First-principles data

vdW-DF-C09 run on strontium cobalt ruthenium oxide Sr3CoRuO6 in R-3c finished: max. atomic spin moment ms = 2.575 μB
HISS run on B2NP (100) surface in P-4m2, 10.1 Å film finished: computed Eg = 1.20 eV
N12 run on rock-salt SnSe, Te_Sn, 1 in 16 (remark: doubtful) finished: substitutional energy = 1.47 eV
r2SCAN+rVV10 run on Sn2HfS5Se in Cm (remark: doubtful: it includes the strain energy of another functional's geometry) finished: formation energy from the elements = -0.96 eV/atom
DFT (r2SCAN) run on braggite (Pt3PdS4), P_S, 1 in 16 finished: unit cell dimension a = 6.437 Å, c-axis lattice parameter = 6.644 Å, mean distance between the dopant and its 4 nearest neighbours = 2.308 Å, ΔV_atom/V_atom = 0.249 %
MACE-MPA-0 (machine-learned potential) run on B2 AlCo in Pm-3m, Rh_Co, 1 in 16 finished: substitutional energy = -0.78 eV
PET-OMat-S (machine-learned potential) run on MnPdPt3Zn3 intermetallic in Pmmm finished: cell volume per atom = 14.7 Å^3/atom
DFT (r2SCAN) run on WRhPt intermetallic in Imm2, (100) slab, 5.5 Å film finished: mean NN distance = 2.558 Å, slab thickness between the outermost nuclei = 4.112 Å, shortest nearest-neighbor distance = 2.518 Å
hybrid DFT (HSE06) run on H4FeNBr3 in P63 finished: computed E_LUMO − E_HOMO = 2.856 eV, max. atomic spin moment ms = 3.620 μB
WC run on Ra2Sn intermetallic in Fm-3m, (111) slab, 14.7 Å film finished: density of states within about 0.2 eV of the Fermi energy = 0.567 states/eV per atom
DFT (r2SCAN) run on BiSeBr, neutral v_Br in a sheet, 36-atom cell (remark: doubtful) finished: electron affinity χ = 4.95 eV
hybrid DFT (HSE06) run on Ba2Sr2Zn intermetallic in I4/mmm, (101) slab, 12.1 Å film (remark: doubtful: it includes the strain energy of another functional's geometry) finished: E_surf = 0.48 J/m2
MACE-MPA-0 (machine-learned potential) run on beryllium mercury telluride BeHg3Te4 in P-43m, Al_Hg, 1 in 12 finished: substitutional energy = -0.20 eV
HISS run on Sr2IrAuIn4 intermetallic in Amm2 finished: density of states within about 0.2 eV of the Fermi energy = 0.402 states/eV per atom
hybrid DFT (HSE06) run on Ni3AsS, (010)-oriented film, about 13 Å thick (on the ordered crystal's own axes) finished: electron work function = 4.90 eV
DFT (PBEsol) run on scandium tantalum carbide ScTaC2 in Pmmn, B_C (next to 2 Sc and 4 Ta), 6.25% B finished: density of states within about 0.4 eV of the Fermi energy = 0.199 states/eV per atom
PBEsol+SOC run on InGeGaTe3 in P3m1, Zn substituting for Ga, 1 in 4 (remark: doubtful) finished: substitutional energy = 0.11 eV
PET-OMAD-S (machine-learned potential) run on Ba5Se2S2Te in Cm finished: formation energy from the elements = -1.98 eV/atom
DFT (r2SCAN) run on strontium tin oxide Sr2SnO4 in Cmce, Cu_Sn, 1 in 4 finished: total spin moment ms of the cell = 1 μB, max. atomic spin moment ms = 0.515 μB
HSEsol run on cobalt gallium carbide Co3GaC in Pm-3m, B_C, 1 in 7 finished: density of states within about 0.4 eV of the Fermi energy = 0.364 states/eV per atom
hybrid DFT (HSE06) run on MgPd3Au3 in P63/m, (10-10) surface, 12.8 Å film finished: density of states within about 0.2 eV of the Fermi energy = 0.196 states/eV per atom
HSE06+D3 run on Mo3WSe4Te4 in Cm, isolated sheet, 3 layers finished: computed Eg = 0.62 eV
r2SCAN-L run on Ti4Cu5Ag7 intermetallic in P-43m (remark: doubtful: it includes the strain energy of another functional's geometry) finished: formation energy from the elements = 0.16 eV/atom
DFT (r2SCAN) run on cubic perovskite FeBaO3 finished: unit cell dimension a = 3.939 Å, D_calc = 6.550 g cm⁻³, mean NN distance = 2.133 Å, mean Ba–neighbor distance (12 nearest neighbors) = 2.786 Å; vs measured: a = 3.97 Å (cubic perovskite, powder); FeBaO3 (perovskite type): density = 6.303 g/cm³ (X-ray cell volume)